Calculated properties

Crystal & Symmetry & System & Method & Remark & Result & measured \\
\hline
Hf-Zn-Al compound HfZn₂Al & P4/mmm & - & PBEsol & - & wavenumber of the lowest-lying optical phonon at the Brillouin zone centre (negative if imaginary) 124.0 cm⁻¹ & - \\
ordered In₀.₅Al₀.₅BN₂ & Pm & - & PBE & doubtful & hole effective mass (harmonic mean over directions) 0.530 m₀ & - \\
barium aluminum silicide (BaAl₂Si₂) & Pnma & -2.25% (001) biaxial strain, out-of-plane dimension fixed & PBE & - & calculated energy gap 0.0 eV & - \\
TiVO4 & - & sheet, +1.6% biaxial strain in its plane & PBEsol & - & net magnetization 0.2 μ_B/atom & - \\
ZrGeO4 & I-4m2 & at 2 GPa & HSE06@PBE & - & calculated energy gap 4.8 eV & - \\
BiSbO₄ & Cmmm & uniaxial strain ε = +0.8% along [001] & PBE+D3 & - & cell volume per atom 15 Å³/atom & unstrained BiSbO4 (C2/c): volume 12.86 Å³/atom (293 K, diffraction) \\
lead titanium tin oxide (Pb₂TiSnO₆) & Pmm2 & (001) in-plane biaxial strain of -1.5% & PBEsol & - & hole effective mass (harmonic mean over directions) 0.533 m₀; energy difference ΔE with respect to the unstrained lattice 4.113 meV/atom; direction-averaged in-plane stress σip (positive for tension) -3.042 GPa & - \\
sodium gallium selenide (NaGaSe₂) & - & 2D sheet & LDA & doubtful & electron work function 5.4 eV & - \\
ScBN₂ & P4/mmm & - & PBEsol & without LO-TO splitting & highest-frequency Γ mode without LO–TO splitting 725 cm⁻¹ & - \\
titanium platinum silicide (TiPtSi₂) & P2₁/m & +2.25% (001) biaxial strain, out-of-plane dimension fixed & r2SCAN & - & calculated energy gap 0.0 eV & - \\
tungsten molybdenum oxide (W₂MoO₉) & Cmmm & - & r2SCAN & doubtful & electron effective mass m* 0.25 m₀ & - \\
ordered CdTe₀.₂₅Se₀.₂₅S₀.₅ & Cm & - & r2SCAN & - & cell parameter a 15.96 angstrom; unit cell dimension b 4.337 angstrom; c lattice constant 7.474 angstrom; density ρ 5.232 g cm⁻³; ⟨dNN⟩ 2.604 angstrom; β angle of the conventional unit cell 117.9 deg & - \\
ordered AlP₀.₄As₀.₄Sb₀.₂ & I4̄m2 & - & PET-OMAD-S+D3(BJ) (machine-learned potential) & - & shear modulus (VRH average) 35.06 GPa; polycrystalline Young's modulus (Hill) 90.84 GPa; second-order elastic constant C11 122.7 GPa; second-order elastic constant C12 39.88 GPa; second-order elastic constant C13 58.70 GPa; second-order elastic constant C33 106.7 GPa & - \\
Cr₂GeO₄F₂ & Pnma & lattice parameters set to V₂GeO₄F₂ values & r2SCAN & - & ⟨dNN⟩ 1.839 angstrom; average distance from the Cr site to its 6 nearest neighbors 1.966 angstrom & - \\
magnesium cadmium cobalt oxide (Mg₂CdCo₃O₆) & R3 & - & PBEsol & not the ground state & net magnetization 0.8 μ_B/atom & - \\
rock-salt NbC & - & - & r2SCAN & - & cell volume per atom 11 Å³/atom & volume 11.16 Å³/atom (diffraction) \\
platinum thallium sulfide (Pt₂TlS₃) & P3̄m1 & - & HSE06@PBE & - & calculated Eg (direct) 1.695 eV & - \\
cuprite Cu₂O & - & - & MACE-MPA-0 (machine-learned potential) & - & cell volume per atom 13 Å³/atom & volume 12.96 Å³/atom (diffraction) \\
A-La₂O₃ & - & uniaxial strain ε = -1% along [11̄00] & PET-MAD-S 1.6 (machine-learned potential) & - & cell volume per atom 16 Å³/atom & unstrained La2O3 (Ia-3): volume 18.62 Å³/atom (diffraction) \\
cubic BaZrO₃ & Pm3̄m & (001) in-plane biaxial strain of -3% & rigid-ion Morse (force field) & - & cell volume per atom 14 Å³/atom & unstrained BaZrO3 (Pm-3m): volume 14.73 Å³/atom (diffraction) \\
Co-Cu compound Co₅Cu₃ & P6̄m2 & - & EAM (force field) & - & shear modulus (VRH average) 57.71 GPa; polycrystalline Young's modulus (Hill) 154.0 GPa; second-order elastic constant C11 242.9 GPa; second-order elastic constant C12 134.4 GPa; second-order elastic constant C13 89.55 GPa; second-order elastic constant C33 277.4 GPa & - \\
cubic CaTiO₃ & - & - & HSE06 & - & calculated Eg (direct) 3.717 eV & CaTiO3 (orthorhombic perovskite, Pnma): smallest direct gap 3.5 eV (Gamma-Gamma, approximate) \\
nickel tin niobium oxide (NiSnNb₂O₈) & C2/m & - & PBE & doubtful & hole effective mass (harmonic mean over directions) 7.779 m₀ & - \\
CrWN2 & Imm2 & - & PET-OMat-S (machine-learned potential) & - & formation enthalpy -0.4 eV per atom & - \\
CuAu-I ordered In₀.₅Ga₀.₅As & - & - & PBEsol & - & cell volume per atom 25 Å³/atom & - \\
rock-salt NaF & Fm-3m & - & r2SCAN & - & hole effective mass (harmonic mean over directions) 2.430 m₀; melting point 1280 K & melting point 997 °C (rock-salt) \\
rock-salt CsF & Fm3̄m & - & PBE+D3(BJ) & - & static relative permittivity 10 & static permittivity 8.08 (290 K) \\
WNbCN & R3m & - & PBE & - & density of states N(E) averaged over approximately EF ± 0.2 eV 0.363 states/eV per atom; average vF 6.092 10⁵ m/s & - \\
tetragonal WSi2 & I4/mmm & -2.4% uniaxial strain along [110] & PBEsol & - & density of states N(E) averaged over approximately EF ± 0.2 eV 0.089 states/eV per atom; energy difference ΔE with respect to the unstrained lattice 12.06 meV/atom; uniaxial stress (+ tensile, − compressive) -12.26 GPa & - \\
Pd-Ag-Cu-Ga compound Pd₂Ag₃Cu₂Ga & Pmmm & - & PET-OMat-S (machine-learned potential) & - & shear modulus (VRH average) 35.47 GPa; polycrystalline Young's modulus (Hill) 96.78 GPa & - \\
tantalum tungsten molybdenum selenide (TaW₂MoSe₈) & Pmm2 & (010) in-plane biaxial strain of +2% & PBE+D3(BJ) & - & cell volume per atom 21 Å³/atom & - \\
KGaCl₂Br₂ & C2/m & - & rev-vdW-DF2 & - & cell volume per atom 27 Å³/atom & - \\